Simulation summary

Compound; Symmetry; System; Method; Remark; Result; lab value
SnPdAg2; No. 216; -; MACE-MPA-0 (machine-learned potential); -; E_form -0.18 eV atom⁻¹; -
hcp Ag; P63/mmc; +1.5% biaxial strain in the (0001) plane; GFN1-xTB (tight binding); -; cell volume per atom 19.2 Å³ per atom; unstrained Ag (P63/mmc): volume 17.81 Å³/atom (diffraction)
WMoN2; P3m1; -; DFT (PBE); without LO-TO splitting; ω_max(Γ) 706 cm-1; -
RuCoIrNiSi8; Pmm2; -; DFT (PBE); -; DOS within ~0.4 eV of EF 0.358 states/eV per atom; -
TiSiO4; No. 3; -; WC; doubtful; electron effective mass 4.93 mₑ; -
GaSe; -; free-standing 2D crystal, in the GaTe lattice; DFT (PBE); -; "⟨dNN⟩ 2.517 Å; thickness t measured between outermost atomic centres 4.991 Å; average distance from the Se site to its 3 nearest neighbors 2.580 Å"; -
CoLiPO4; No. 82; -; DFT (PBEsol); -; "lattice parameter a 4.750 Å; lattice parameter c 7.321 Å; density 3.233 g/cm3; ⟨dNN⟩ 1.672 Å"; -
WGa3Al3O12; No. 146; -; DFT (PBEsol); -; E_form -2.34 eV atom⁻¹; -
NbLuO4; No. 115; -; mBJ; doubtful; directional harmonic mean hole mass ⟨1/mh*⟩⁻¹ 2.089 mₑ; -
GaIn2ScO6; No. 146; -; DFT (PBE); doubtful; directional harmonic mean hole mass ⟨1/mh*⟩⁻¹ 1.740 mₑ; -
SnRb2Cl6; No. 128; in the K2SnCl6 lattice; DFT (PBE); -; directional harmonic mean hole mass ⟨1/mh*⟩⁻¹ 1.617 mₑ; -
SnPb3O4; No. 107; -; r2SCAN meta-GGA; doubtful: it includes the strain energy of another functional's geometry; ΔE relative to the P4mm configuration -17.85 meV per atom; -